Calculated properties

DD-r²SCANH with spin-orbit coupling run on InSiAsO6 (space group P312, No. 149) finished: calculated band gap = 6.10 eV
a learned potential, on a structure that the potential relaxed and DFT didn't run on Sc8Hf2HgC8 (space group P2/m) finished: volume by a learned potential, on a structure that it relaxed and DFT didn't = 15.05 Å³ per atom, formation energy by a learned potential, on a structure that it relaxed and DFT didn't = -0.625 eV per atom, energy above rivals by a learned potential, on a structure that it relaxed and DFT didn't = 106 meV per atom
r²SCAN+rVV10 run on Ca15Mg6Sb4As2S12 (space group C2/m, No. 12), neutral V_S center, in the sulfur-rich limit finished: defect formation energy = 5.38 eV
r²SCAN+U run on VAs2O5 (space group C2/c, No. 15) finished: largest atomic moment = 0.69 μB, magnetisation = 0.00 T, lead of parallel spins over the best other order = -16 meV per magnetic atom
DFT (r2SCAN) run on V4C3S2 (space group P-3m1, No. 164) finished: shear modulus = 44 GPa, Young's modulus = 111 GPa
DFT (r2SCAN) run on Mn5Si2 (space group P4_12_12, No. 92) finished: volume = 12.8 Å³ per atom [measured: volume = 12.35 Å³/atom (diffraction)]
DFT (r2SCAN) run on CaFe2Si2 (space group I4/mmm, No. 139) finished: volume = 15.8 Å³ per atom
DFT (r2SCAN) run on BaY2Sc29S32 (space group P4/mmm, No. 123) finished: shear modulus = 55 GPa, Young's modulus = 139 GPa
DFT (r2SCAN) run on Ta4ReN3 (space group P-6m2, No. 187), (20-21) slab finished: surface energy = 2.70 J/m²
DFT (r2SCAN) run on Sc2ZrRu2Ag2 (space group I4/mmm, No. 139) finished: net moment = 0.00 μB per atom
DFT (r2SCAN) run on Fe3Co2B2 (space group Cmmm, No. 65), (131) slab finished: work function = 4.48 eV
DFT (r2SCAN) run on CaYGaGeO6 (space group Pm, No. 6), (100) slab finished: surface energy = 1.47 J/m²